Computed values

## Hf2ZrTiO8 (C222), +1.2% biaxial strain in the (001) plane
HSE06+D3(BJ)-ATM results
calculated band gap: 4.65 eV

## cristobalite-type boron phosphate, ε_[100] = +1%, uniaxial
HSE06@PBE results
calculated band gap: 9.53 eV

## RhCo2 (#164), +2% equibiaxial strain in (0001)
r2SCAN results
calculated band gap: 0.00 eV

## wurtzite magnesium oxide
GW (G0W0 from PBE) results
calculated band gap: 5.66 eV
experimental value: MgO (magnesia, Fm-3m): band gap 7.8 eV

## CrCS (Pmn21), -0.5% uniaxial strain along [001]
PBEsol results
calculated band gap: 0.00 eV

## Sc2GaAlO6 (P-6m2), -1.2% biaxial strain in the (0001) plane
HSE06 results
calculated band gap: 5.07 eV

## Bi5Sb3S12 (#6), constrained to the Bi5Sb3Se12 lattice
r2SCAN+rVV10 results
calculated band gap: 1.43 eV

## In4TeSe2S (P3m1), P3m1 order with 12% unlike pairs
PBE+D3(BJ) results
calculated band gap: 0.17 eV

## MnCl2 (C2/m)
r2SCAN+rVV10 results
calculated band gap: 3.13 eV

## Mn3CuZn4 (Im-3m), -3% biaxial strain in the (111) plane
PBE results
calculated band gap: 0.00 eV

## trigonal tellurium (#152), +1.5% equibiaxial strain in (0001)
PBE results
remark: doubtful: the gap is so narrow that the bands may be crossed or inverted
calculated band gap: 0.11 eV
experimental value: unstrained Te (P3121): band gap 0.33 eV (298 K)

## ZrTiSn2Te8 (#10), +1.6% equibiaxial strain in (100)
r2SCAN+rVV10 results
calculated band gap: 0.00 eV

## lithium scandate (#62)
r2SCAN0 results
calculated band gap: 7.11 eV

## W4S3Se5 (#156)
HSE06@PBE results
calculated band gap: 1.13 eV

## Ga2AlP3 (#9), under uniaxial strain of +2.25% in the [001] direction, other dimensions fixed
PBE results
calculated band gap: 1.57 eV

## indium monosulfide, 2D slab, uniaxially strained by +1.2% along a shortest lattice vector
HSE06 results
calculated band gap: 2.79 eV

## 2H-tungsten disulfide (#194)
GW (G0W0 from PBE) results
calculated band gap: 1.36 eV
experimental value: band gap 1.4 eV (bulk, indirect)

## vacancy-ordered double perovskite cesium tellurium chloride
HSE06 results
calculated band gap: 3.44 eV
experimental value: optical gap 2.51 eV (powder, optical absorption edge)

## InAu7O4 (#12), +2% equibiaxial strain in (100)
HSE06@PBE results
calculated band gap: 1.23 eV

## PbTiO2S (#99)
GW (G0W0 from PBE) results
calculated band gap: 2.37 eV

## ZB gallium arsenide, +1% equibiaxial strain in (110)
HSE06@PBE results
calculated band gap: 1.05 eV
experimental value: unstrained GaAs (F-43m): band gap 1.42 eV (300 K, bulk)

## MgZnAl4O8 (#216)
TPSS results
calculated band gap: 4.39 eV

## TiPt2Se6 (#164), under uniaxial strain of +2.4% in the [1-100] direction, other dimensions fixed
LDA results
calculated band gap: 0.00 eV

## MoW2S9 (#65), P = 4 GPa
GFN1-xTB (tight binding) results
calculated band gap: 0.00 eV